r2SCAN run on monoclinic RbKAl2Ta2O6F6 (space group Cm) finished: mean atomic volume = 14 Å^3/atom
r2SCAN run on KNa2BiTe3 (space group P213) finished: mean atomic volume = 35 Å^3/atom
r2SCAN run on monoclinic HfAs2O7 (space group C2), He at an interstitial site (remark: in a cell of 20 atoms) finished: He–host binding energy for a single guest atom = -0.31 eV, excess volume of the cell with one added He atom over the pristine cell = 3.5 Å³
r2SCAN run on monoclinic PaV31C31H (space group C2/m) finished: G = 184 GPa, Young modulus = 454 GPa
r2SCAN+rVV10 run on Sc2Cr3O12 (space group R-3) finished: mean atomic volume = 16 Å^3/atom
HSE06 run on Li2GeO3 (space group C2/c) finished: calculated E_g^dir = 6.66 eV, calculated energy gap including spin-orbit interaction = 6.47 eV; vs experiment: Li2GeO3 (Cmc21): optical gap 6.0 eV
r2SCAN run on Ca3V2O8 (space group Fddd) finished: net spin moment = 0.0 μB/atom
r2SCAN run on trigonal La5Al3Ti3O18 (space group P3), (10-10) surface plane finished: surface energy per unit area = 1.4 J m⁻²
r2SCAN run on monoclinic LaRuRhH2 (space group C2/c) (remark: the magnetic order is undecided) finished: net spin moment = 0.1 μB/atom
HSE06+D3 run on tetragonal Ge7Se12F4 (space group I-4) finished: formation energy per atom = -0.7 eV/atom
r2SCAN+rVV10 run on orthorhombic Sc3RhS6 (space group F222) finished: mean atomic volume = 20 Å^3/atom
HSE06 run on trigonal Hf4TeSe7 (space group P3m1) finished: calculated band gap = 0.8 eV
r2SCAN run on trigonal Nb2Au2Hg7Pb5S4 (space group P3m1) finished: formation energy per atom = -0.4 eV/atom
PBEsol run on orthorhombic Pd2RhSbTe2 (space group Pnma), (019) surface plane (remark: perhaps lowered by a distortion) finished: surface energy per unit area = 0.8 J m⁻²
r2SCAN run on trigonal SiBCP (space group P3m1) finished: formation energy per atom = -0.3 eV/atom
r2SCAN run on monoclinic Ni5Pt3 (space group P2/m) finished: ρ = 14.46 g/cm^3, ΔE vs. competing phases = 14 meV/atom, atomization energy per atom = 5.11 eV/atom, D(E_F) = 0.84 per eV per atom
RPBE run on orthorhombic Y2Mg7OsAu8Sn9 (space group Imm2), (010) surface plane finished: RPBE-calculated hydrogen adsorption energy ΔE_H* = -0.14 eV, RPBE-calculated sulfur adsorption energy ΔE_S* = -1.38 eV, ΔE_H* − ΔE_S* (RPBE) = 1.24 eV
r2SCAN+rVV10 run on orthorhombic OsSbS (space group Fdd2) finished: mean atomic volume = 19 Å^3/atom
r2SCAN run on monoclinic SrZnAlF7 (space group C2/c) finished: G = 33 GPa, Young modulus = 88 GPa
r2SCAN run on monoclinic Mo20FeSi42 (space group P2) (remark: the magnetic order is undecided) finished: net spin moment = 0.0 μB/atom
r2SCAN run on cubic WOsSi (space group F-43m), (210) surface plane finished: electron work function = 4.7 eV
r2SCAN+rVV10 run on monoclinic Li4CdSi2Te3Se4 (space group C2) finished: formation energy per atom = -0.8 eV/atom
r2SCAN run on triclinic Cs2TeBr2F4 (space group P-1) finished: hole self-trapping energy = 0.97 eV, self-trapped hole (STH) level above E_v = 2.35 eV
r2SCAN+rVV10 run on rhombohedral CsYO2 (space group R-3m), (0001) surface plane (remark: may be polar) finished: surface energy per unit area = 1.9 J m⁻²
r2SCAN+rVV10 run on rhombohedral Sn3Sb2Te3 (space group R3m) finished: formation energy per atom = -0.2 eV/atom
r2SCAN run on monoclinic TlCuGaO4 (space group P21/m) finished: formation energy per atom = -1.2 eV/atom
r2SCAN+rVV10, against HSE06's band edges run on tetragonal HgBeTe2 (space group I-42d), H at an interstitial site finished: E_C − E_D = 0.99 eV, acceptor level position above E_v = 0.91 eV, deepest defect level measured from the nearest band edge = 0.91 eV
HSE06 with spin-orbit coupling where it matters, at 300 K run on monoclinic PbAs2O6 (space group C2/c) finished: electron density-of-states effective mass (HSE06) = 0.72 mₑ
r2SCAN+rVV10 run on monoclinic Lu5Bi3S12 (space group C2) finished: K_0 = 50 GPa
r2SCAN+U run on Mn3In3TiSbO12 (space group P1) (remark: the magnetic order is undecided) finished: maximum local magnetic moment = 4.15 μB, magnetic polarization J = 0.00 T, energy change from FM to the most stable non-FM ordering = -12 meV per magnetic atom
r2SCAN+rVV10 run on Ag3VSe4 (space group P-43m) finished: net spin moment = 0.0 μB/atom
r2SCAN run on orthorhombic MgCdAs4 (space group F222), (102) surface plane (remark: may be polar) finished: surface energy per unit area = 0.6 J m⁻²